Formula & Symmetry & System & Theory & Remark & Result & experiment \\
\hline
ScTi3N4 & Pm-3m & on the lattice of ScIn3N4 & PET-OMAD-S (machine-learned potential) & - & shear modulus (Hill average) 88.71 GPa; Young's modulus (Hill average) 203.2 GPa; elastic constant C11 158.9 GPa; elastic constant C12 63.90 GPa; elastic constant C44 134.6 GPa; Poisson's ratio (Hill average) 0.145 & - \\
NbSi2C3 & P3m1 & - & RPBE & doubtful: the average over energy may be far from the value at the Fermi level itself, and can even change the other way & density of states within about 0.4 eV of the Fermi level 0.304 states/eV per atom & - \\
D022 TaNi3 & I4/mmm & - & PBEsol & - & volume 11.9 Å³/atom & volume 12.26 Å³/atom (diffraction) \\
magnesium manganese telluride (MgMnTe2) & P-3m1 & - & PBE+U & not the ground state & largest spin moment on one atom 4.453 μB & - \\
TiSiC2 & P3m1 & +1.6% biaxial strain in the (11-20) plane & MACE-MPA-0 (machine-learned potential) & - & energy relative to the unstrained cell 4.501 meV/atom; mean in-plane stress, positive in tension 3.977 GPa & - \\
MnP-type platinum monogermanide & - & +1% biaxial strain in the (001) plane & r2SCAN+rVV10 & - & density of states within about 0.2 eV of the Fermi level 0.231 states/eV per atom & - \\
Sr2NbZrO6 & P4/mmm & at 5 GPa & PBEsol & - & change in volume -2.668 % & - \\
SiO2 (silicon(IV) oxide) & I-4m2 & +1.5% biaxial strain in the (100) plane, other dimensions held & WC & doubtful & hole mass (harmonic mean over directions) 2.646 m_e & - \\
bismuth indium nitride (Bi3InN4) & I4/mmm & - & PBE & - & density of states within about 0.2 eV of the Fermi level 0.090 states/eV per atom & - \\
Ag3CuNi2Sn2 & P-4m2 & -0.8% uniaxial strain along [100] & r2SCAN & - & density of states within about 0.2 eV of the Fermi level 0.416 states/eV per atom & - \\
CoPt2Cu intermetallic & P-6m2 & - & EAM (force field) & - & elastic constant C44 41.72 GPa; Poisson's ratio (Hill average) 0.393; longitudinal speed of sound in a polycrystal 4.004 km/s; transverse speed of sound in a polycrystal 1.680 km/s; elastic Debye temperature 242.6 K & - \\
AlVSe2Te2 & - & sheet & HSEsol & - & calculated band gap 0.00 eV & - \\
Fe2Co2PdNi & P4/mmm & - & TPSS & - & net moment 1.70 μB/atom & - \\
15R-zinc monosulfide & - & -3.6% uniaxial strain along [11-20] & PBEsol & - & calculated smallest direct gap 1.985 eV & unstrained ZnS (sphalerite, F-43m): band gap 3.6 eV (at Γ) \\
palladium cobalt silicide (Pd3Co5Si8) & Cm & - & optB88-vdW & - & density of states within about 0.4 eV of the Fermi level 0.345 states/eV per atom & - \\
K2PdF4 (potassium tetrafluoropalladate(II)) & I4/mmm & - & PBEsol & - & density 3.660 g/cm³; mean distance to the nearest neighbour 2.228 Å; lattice constant a 4.302 Å; lattice constant c 12.78 Å; mean distance from the Pd site to its 6 nearest neighbours 2.122 Å & - \\
Fe2Co2PtNi3 intermetallic & Pmm2 & - & SevenNet-0 (machine-learned potential) & without LO-TO splitting & top optical phonon 238 cm-1 & - \\
GeHfO4 & P-6m2 & - & PBE & - & energy of formation -2.43 eV/atom & - \\
cesium yttrium mercury selenide (CsYHgSe3) & Cmcm & +2% biaxial strain in the (001) plane & LDA & - & volume 30.2 Å³/atom & unstrained CsYHgSe3 (Cmcm): volume 30.65 Å³/atom (153 K, diffraction) \\
chromium niobium sulfide (CrNbS4) & Cmmm & spins alternating (010) planes & r2SCAN & - & net moment 0.00 μB/atom & - \\
ordered Cd0.5Zn0.5O & P3m1 & +3% biaxial strain in the (0001) plane & PBE & - & energy relative to the unstrained cell 10.36 meV/atom; mean in-plane stress, positive in tension 3.793 GPa & - \\
ordered GaP0.875As0.125 & Cm & - & MS2 & doubtful: it includes the strain energy of another functional's geometry & energy of formation -0.40 eV/atom & - \\
TiWCP & P-6m2 & -0.5% uniaxial strain along [0001] & PBE & - & volume 12.6 Å³/atom & - \\
lithium gallium germanide (LiGaGe) & P63mc & +2% biaxial strain in the (0001) plane & AM05 & - & volume 17.7 Å³/atom & unstrained LiGaGe (P63mc): volume 17.07 Å³/atom (diffraction) \\